Calculated properties

marcasite FeS2 (Pnnm)
functional: PBEsol
volume: 13.0 Å³ per atom
measured: volume 13.61 Å³/atom (diffraction)

nickel (Fm-3m, no. 225), ferromagnetic
functional: PBE
volume: 10.9 Å³ per atom
measured: Ni (Fm-3m): volume 10.94 Å³/atom (diffraction)

Co2PtNi2 (R3m, no. 160), +1.2% (0001) biaxial strain
functional: PBEsol
volume: 11.8 Å³ per atom

thallium(I) iodide (F-43m, no. 216)
functional: CHGNet 0.3.0 (machine-learned potential)
volume: 59.3 Å³ per atom
measured: TlI (Pm-3m): volume 36.99 Å³/atom (diffraction)